DFT results

| crystal | space group | system | method | remark | result | lab value |
|---|---|---|---|---|---|---|
| tetragonal IrNbTa₂ | P4/mmm | - | r2SCAN meta-GGA | - | lattice constant a 4.513 Å; lattice constant c 3.301 Å; density 15.98 g/cm³; mean distance to the nearest neighbour 2.796 Å | - |
| rhombohedral ordered Ca₂NCl₀.₅I₀.₅ | R-3m | - | HSE06 hybrid DFT | - | lattice constant a 3.728 Å; lattice constant c 41.67 Å; density 3.482 g/cm³; mean distance to the nearest neighbour 2.632 Å; shortest distance from Cl to its first shell of neighbours 2.982 Å; longest distance from Cl to its first shell of neighbours 2.982 Å | - |
| trigonal ZrHf₂S₄Se₂ | P3m1 | - | r2SCAN+D3(BJ) | - | lattice constant a 3.682 Å; lattice constant c 17.95 Å; density 5.788 g/cm³; mean distance to the nearest neighbour 2.576 Å | - |
| Sn2Se | Cmcm | at 2 GPa | r2SCAN+rVV10 | - | lattice constant a 4.660 Å; lattice constant b 18.51 Å; lattice constant c 4.228 Å; density 5.763 g/cm³; mean distance to the nearest neighbour 2.641 Å; mean distance from the Sn site to its 4 nearest neighbours 2.732 Å | - |
| monoclinic ordered In₀.₂₅Ga₀.₂₅Al₀.₅N | C2/m | under an applied pressure of 5 GPa | r2SCAN meta-GGA | - | lattice constant a 9.951 Å; lattice constant b 2.979 Å; lattice constant c 5.196 Å; density 6.447 g/cm³; mean distance to the nearest neighbour 2.043 Å; shortest distance from Ga to its first shell of neighbours 2.135 Å | - |
| Pb4MgS5 | R-3m | at 2 GPa | HSE06 hybrid DFT | - | lattice constant a 4.057 Å; lattice constant c 50.47 Å; density 7.020 g/cm³; mean distance to the nearest neighbour 2.858 Å; shortest distance from Mg to its first shell of neighbours 2.697 Å; longest distance from Mg to its first shell of neighbours 2.697 Å | - |
| rhombohedral Si₃C | R3m | under an applied pressure of 2.5 GPa | r2SCAN meta-GGA | doubtful: the k-mesh, or the interpolation on it, may be too coarse | lattice constant a 3.372 Å; lattice constant c 17.54 Å; density 2.777 g/cm³; change in volume -2.170 % | - |
| orthorhombic AlFeCr₂ | Pmmm | (001)-plane biaxial strain: -2.4% | DFT (PBEsol) | - | lattice constant a 2.825 Å; lattice constant b 3.781 Å; lattice constant c 4.160 Å; density 6.983 g/cm³; mean distance to the nearest neighbour 2.360 Å; shortest distance from Al to its first shell of neighbours 2.360 Å | - |
| rhombohedral ordered In₀.₅Al₀.₅N | R-3m | - | r2SCAN meta-GGA | - | lattice constant a 3.076 Å; lattice constant c 15.29 Å; density 6.753 g/cm³; mean distance to the nearest neighbour 2.140 Å; shortest distance from In to its first shell of neighbours 2.289 Å; longest distance from In to its first shell of neighbours 2.289 Å | - |
| orthorhombic ordered Sc₀.₅In₀.₂₅Al₀.₂₅N | Cmmm | (100)-plane biaxial strain: -1% | r2SCAN meta-GGA | - | lattice constant a 6.329 Å; lattice constant b 8.842 Å; lattice constant c 3.098 Å; density 5.513 g/cm³; mean distance to the nearest neighbour 2.161 Å; shortest distance from Sc to its first shell of neighbours 2.215 Å | - |
| rhombohedral NiCoGeSi₃ | R3m | uniaxial strain ε = +1.6% along [0001] | r2SCAN meta-GGA | - | lattice constant a 3.799 Å; lattice constant c 19.11 Å; density 5.724 g/cm³; mean distance to the nearest neighbour 2.314 Å; shortest distance from Ni to its first shell of neighbours 2.349 Å; longest distance from Ni to its first shell of neighbours 2.518 Å | - |
| tetragonal InCu₂Rh | P4/mmm | uniaxial strain ε = +1.2% along [001] | r2SCAN meta-GGA | - | lattice constant a 3.782 Å; lattice constant c 3.983 Å; density 10.05 g/cm³; mean distance to the nearest neighbour 2.675 Å; shortest distance from Cu to its first shell of neighbours 2.675 Å; longest distance from Cu to its first shell of neighbours 2.746 Å | - |
| cubic SnCa₆S₈ | Fm-3m | - | r2SCAN meta-GGA | - | lattice constant a 11.34 Å; density 2.808 g/cm³; mean distance to the nearest neighbour 2.726 Å | - |
| monoclinic Zn₂HgCdMg₂Te₆ | P2 | - | HSE06 hybrid DFT | - | lattice constant a 4.549 Å; lattice constant b 10.19 Å; lattice constant c 7.533 Å; density 5.984 g/cm³; mean distance to the nearest neighbour 2.765 Å; β of the conventional cell 90.09 ° | - |
| alpha-HgS | - | (11-20)-plane biaxial strain: -1.6% | r2SCAN+D3(BJ) | - | lattice constant a 4.141 Å; lattice constant c 9.396 Å; density 8.195 g/cm³; mean distance to the nearest neighbour 2.382 Å; shortest distance from S to its first shell of neighbours 2.380 Å; longest distance from S to its first shell of neighbours 2.384 Å | unstrained HgS (P3221): a = 4.145, c = 9.496 Å; unstrained HgS (alpha, P3121): density 8.1 g/cm³ (298 K) |
| monoclinic Cr₅Ti | C2/m | (010)-plane biaxial strain: -0.8% | r2SCAN meta-GGA | - | lattice constant a 8.612 Å; lattice constant b 4.098 Å; lattice constant c 4.945 Å; density 7.149 g/cm³; mean distance to the nearest neighbour 2.460 Å; shortest distance from Ti to its first shell of neighbours 2.472 Å | - |
| monoclinic PbN₃Cl | P2₁/m | - | r2SCAN meta-GGA | - | lattice constant a 5.416 Å; lattice constant b 4.247 Å; lattice constant c 7.599 Å; density 5.507 g/cm³; mean distance to the nearest neighbour 1.841 Å; β of the conventional cell 100.8 ° | - |
| trigonal YCdRbBr₆ | P312 | - | HSE06 hybrid DFT | - | lattice constant a 7.263 Å; lattice constant c 7.672 Å; density 3.630 g/cm³; mean distance to the nearest neighbour 2.877 Å; mean distance from Br to its 2 nearest neighbours 2.801 Å | - |
| triclinic WPbS₄ | P1 | - | rVV10 | - | lattice constant a 3.485 Å; lattice constant b 6.132 Å; lattice constant c 6.895 Å; density 6.199 g/cm³; mean distance to the nearest neighbour 2.466 Å; mean distance from Pb to its 6 nearest neighbours 2.931 Å | - |
| orthorhombic ordered Cs₀.₅Rb₀.₅AuO₂ | Amm2 | under an applied pressure of 1 GPa | HSE06 hybrid DFT | - | lattice constant a 5.997 Å; lattice constant b 4.825 Å; lattice constant c 12.50 Å; density 6.208 g/cm³; mean distance to the nearest neighbour 2.213 Å; shortest distance from Cs to its first shell of neighbours 2.894 Å | - |
| hexagonal ZnAuNd₂Si₂ | P-6m2 | under an applied pressure of 6 GPa | DFT (PBEsol) | - | lattice constant a 4.219 Å; lattice constant c 7.633 Å; density 8.569 g/cm³; mean distance to the nearest neighbour 2.652 Å; shortest distance from Si to its first shell of neighbours 2.436 Å; longest distance from Si to its first shell of neighbours 2.436 Å | - |
| hexagonal NbS | P-6m2 | - | r2SCAN meta-GGA | - | lattice constant a 3.300 Å; lattice constant c 3.314 Å; density 6.640 g/cm³; mean distance to the nearest neighbour 2.525 Å; mean distance from S to its 6 nearest neighbours 2.525 Å | a = 3.32, c = 3.23 Å (WC type, S-poor, in equilibrium with Nb, X-ray powder diffraction) |
| triclinic In₂Si₂S₃O₃ | P1 | uniaxial strain ε = +2% along [001] | HSE06 hybrid DFT | - | lattice constant a 5.518 Å; lattice constant b 5.694 Å; lattice constant c 6.275 Å; density 4.103 g/cm³; mean distance to the nearest neighbour 1.911 Å; shortest distance from Si to its first shell of neighbours 1.629 Å | - |
| rhombohedral GeBi₂Te₄ | R-3m | uniaxial strain ε = -0.75% along [1-100] | r2SCAN+rVV10 | - | lattice constant a 4.311 Å; lattice constant c 42.10 Å; density 7.326 g/cm³; mean distance to the nearest neighbour 3.020 Å; shortest distance from Te to its first shell of neighbours 2.988 Å; longest distance from Te to its first shell of neighbours 3.258 Å | unstrained GeBi2Te4 (trigonal, R-3m): a = 4.318, c = 41.259 Å (XRD), density 7.512 g/cm³ (calculated from X-ray cell) |
| orthorhombic CuSiO₃ | Pmma | - | rVV10 | not the ground state | lattice constant a 8.700 Å; lattice constant b 2.875 Å; lattice constant c 4.713 Å; density 3.934 g/cm³; mean distance to the nearest neighbour 1.705 Å; mean distance from O to its nearest neighbour 1.650 Å | a = 8.774, b = 2.833, c = 4.636 Å (orthorhombic, CuGeO3 type, powder, standard setting, X-ray diffraction, on the paper's own axes) |
| tetragonal ordered Cd₀.₅Zn₀.₅GeBi₂ | I-4 | (001)-plane biaxial strain: -1.5% | r2SCAN meta-GGA | - | lattice constant a 6.372 Å; lattice constant c 12.93 Å; density 7.333 g/cm³; mean distance to the nearest neighbour 2.748 Å; shortest distance from Bi to its first shell of neighbours 2.722 Å; longest distance from Bi to its first shell of neighbours 2.857 Å | - |
| hexagonal Lu | P6₃/mmc | (11-20)-plane biaxial strain: +2% | r2SCAN meta-GGA | - | lattice constant a 3.548 Å; lattice constant c 5.560 Å; density 9.735 g/cm³; mean distance to the nearest neighbour 3.443 Å; shortest distance from Lu to its first shell of neighbours 3.443 Å; longest distance from Lu to its first shell of neighbours 3.548 Å | unstrained Lu (hcp, P63/mmc): density 9.835 g/cm³ (298 K); unstrained Lu (α, hP2, P63/mmc): a = 3.505, c = 5.549 Å (298 K) |
| tetragonal GaIr₂Ta | P4/mmm | - | DFT (PBEsol) | - | lattice constant a 2.881 Å; lattice constant c 7.056 Å; density 18.00 g/cm³; mean distance to the nearest neighbour 2.656 Å | - |
| orthorhombic TaGaO₄ | Cmmm | uniaxial strain ε = +2% along [100] | r2SCAN meta-GGA | - | lattice constant a 6.615 Å; lattice constant b 6.669 Å; lattice constant c 3.022 Å; density 7.840 g/cm³; mean distance to the nearest neighbour 1.994 Å; shortest distance from Ta to its first shell of neighbours 1.990 Å | - |
| Cd2Br3Cl3 | C2 | at 1 GPa | DFT (PBEsol) | - | lattice constant a 10.85 Å; lattice constant c 7.328 Å; density 4.189 g/cm³; mean distance to the nearest neighbour 2.467 Å; shortest distance from Cl to its first shell of neighbours 2.393 Å; longest distance from Cl to its first shell of neighbours 2.497 Å | - |
| SrMgZn2 | R3m | - | r2SCAN meta-GGA | - | lattice constant a 4.453 Å; lattice constant c 17.74 Å; density 3.968 g/cm³; mean distance to the nearest neighbour 2.825 Å | - |
| tetragonal ordered Cs₀.₅Rb₀.₅LiTe | P4mm | - | r2SCAN meta-GGA | - | lattice constant a 5.011 Å; lattice constant c 8.196 Å; density 3.933 g/cm³; mean distance to the nearest neighbour 3.173 Å; mean distance from Cs to its 14 nearest neighbours 4.022 Å | - |